Computed values

Within BEEF-vdW, rock salt tantalum monocarbide is found to have a bulk modulus K of 325 GPa. In the lab, it shows a bulk modulus of 283 GPa (rock salt, single crystal, from measured single-crystal elastic constants).

Within optB88-vdW, TbN (Fm-3m) is found to have a bulk modulus K of 167 GPa. Measurements on it find a bulk modulus of 176 GPa (high-pressure X-ray powder diffraction to 43 GPa).

Within r2SCAN0, hcp technetium (P63/mmc) is found to have a bulk modulus K of 357 GPa. Experimentally, Tc (P63/mmc) has a bulk modulus of 281 GPa.

A15 trivanadium silicide was studied in optB88-vdW, where its bulk modulus K equals 197 GPa. Experiment gives V3Si (Pm-3n) a bulk modulus of 176 GPa (300 K).